DFT results

compound	space group	case	theory	remark	result	experiment
manganese(II) telluride	P63/mmc, no. 194	-	SevenNet-0 (machine-learned potential)	doubtful: it relaxed to a cell whose proportions differ from the given one's by over 8%	atomic volume 22.9 A^3/atom	MnTe (Fm-3m): volume = 26.73 Å³/atom (diffraction)
mackinawite (FeS)	P4/nmm	-	SevenNet-l3i5 (machine-learned potential)	doubtful: it includes the strain energy of another functional's geometry	enthalpy of formation -0.55 eV per atom	FeS (phase not stated): formation enthalpy = -0.501 eV/atom (291 K)
BeCo2Si	Fm-3m	(110) surface, 3.8 Å film	MACE-MPA-0 (machine-learned potential)	-	surface energy per unit area 2.33 J m⁻²	-
zirconium silicon sulfide	P4/nmm, no. 129	neutral S vacancy, 24-atom host supercell, chemical potentials taken from the elemental phases	r2SCAN	-	defect formation energy 3.79 eV	-
HfSSe	P3m1, no. 156	freestanding sheet, 1L	PBE	doubtful: it includes the strain energy of another functional's geometry	energy of cleavage -0.02 J m⁻²	-
Cu2SrO2	I41/amd, no. 141	N replacing O, doped with 12.5% nitrogen	PBEsol0	-	computed E_LUMO − E_HOMO 1.811 eV; net spin magnetization integrated over the cell 1 Bohr magnetons; largest on-site spin moment 0.397 Bohr magnetons	-
PtTiSi(010) surface	Pnma, no. 62	d_slab = 5.7 Å	HSEsol	-	vacuum work function 4.60 eV	-
α-gallium	-	Hg at a substitutional site, substitution level 1/32	WC	-	density of states within about 0.4 eV of the Fermi energy 0.253 states/eV per atom	-
monoclinic InGaO3	C2/m	(100) surface, 12.7 Å film	PBE	-	ionization energy 6.67 eV	-
Ga2PdLi(110) surface	Fm-3m, no. 225	d_slab = 8.8 Å	optB88-vdW	doubtful: it includes the strain energy of another functional's geometry	surface energy per unit area 0.79 J m⁻²	-
Mo3W(010) surface	Cmmm, no. 65	d_slab = 8.9 Å	PBEsol	-	surface energy per unit area 3.19 J m⁻²	-
InSbSe3	R3m	sheet, 2 layers	HSE06	-	computed minimum direct band gap 1.084 eV	bulk InSbSe3 (Pnma): band gap = 0.92 eV (optical measurement)
Ga4AsSb3	R3m, no. 160	Si replacing Ga (site 3 of 4), doped with 25% silicon	PBE+D2	-	density of states within about 0.4 eV of the Fermi energy 0.250 states/eV per atom	-
Al2Ga2InAs5	I-4m2, no. 119	-	PET-OMAD-S (machine-learned potential)	-	atomic volume 23.8 A^3/atom	-
tellurium	P3121, no. 152	I at a substitutional site, substitution level 1/27	PBE	doubtful	energy of substitution 0.17 eV	-
3R-MoSSe	R3m	sheet, 1 layer	LDA (VWN)	-	computed minimum direct band gap 1.679 eV	-